Computed values

## orthorhombic magnesium mercury sulfide MgHg₂S₃ (Imm2, #44), (010)-oriented surface, 12.3 Å film
HISS results
computed Eg: 2.42 eV

## β-cadmium oxalate, germanium dopant on a carbon site, 1 in 8
hybrid DFT (HSE06) results
substitution energy E_sub: 0.95 eV

## YTaO4 (Pmn21)
DFT (r2SCAN) results
enthalpy of formation: -3.34 eV/atom
expt.: YTaO4 (M' monoclinic, P2/c): formation enthalpy = -2067 kJ/mol (powder, 298 K, oxide melt solution calorimetry with literature oxide enthalpies)

## tetragonal magnesium acetylide (P4₂/mnm, #136), cobalt dopant on a magnesium site, 1 in 16
DFT-PBEsol results
net spin magnetisation per cell: 1 μ_B
largest atomic spin magnetic moment: 0.948 μ_B

## monoclinic yttrium niobate (P2/c, #13), (010)-oriented surface, 10.8 Å film
DFT (r2SCAN) results
ionization energy: 7.35 eV

## rhombohedral copper iridium sulfide CuIrS₂ (R3̄m, #166), (112̄0)-oriented surface, 14.3 Å film
r2SCAN+SOC results
ionization energy: 5.29 eV

## trigonal titanium tin sulfide TiSn₃S₈ (P3m1, #156), arsenic dopant on a sulfur site (site 6 of 8), 1 in 24
DD-r2SCANH results
computed energy gap between occupied and unoccupied states: 0.000 eV

## Ag3PSe4 (Pmn21)
DD-PBE0 results
computed widest DOS gap near the Fermi level EF: 1.230 eV
computed energy gap between occupied and unoccupied states: 1.230 eV

## Heusler TiCo₂Sn, (110)-oriented surface, 6.4 Å film
PET-OMat-S (machine-learned potential) results
surface energy γ: 1.59 J/m²

## tetragonal VRh₆Ga intermetallic (P4/mmm, #123)
DFT-PBEsol results
density of states within about 0.4 eV of the Fermi energy: 0.902 states/eV per atom

## rhombohedral SrAg₂Zn intermetallic (R3m, #160), (112̄0)-oriented surface, 6.8 Å film
hybrid DFT (HSE06) results
remark: doubtful: it includes the strain energy of another functional's geometry
surface energy γ: 0.68 J/m²

## AgInS2 (Pna21)
DFT (r2SCAN) results
mean atomic volume: 24.7 A^3/atom
expt.: volume = 24.22 Å³/atom (diffraction)

## monoclinic TaMo₂S₃Se₃ (Cm, #8), 2D sheet, 1 layer
HISS results
density of states within about 0.2 eV of the Fermi energy: 0.222 states/eV per atom

## ZrMnGe (Pnma), (010) surface, 3.7 Å film
vdW-DF-C09 results
net magnetization: 0.89 μ_B/atom

## tetragonal TiVW intermetallic (P4/nmm, #129), (100)-oriented surface, 9.3 Å film
DFT-PBEsol results
work function: 3.89 eV

## ScHf2Zr4 (R-3m), (10-11) surface, 8.2 Å film
DFT (r2SCAN) results
density of states within about 0.2 eV of the Fermi energy: 1.433 states/eV per atom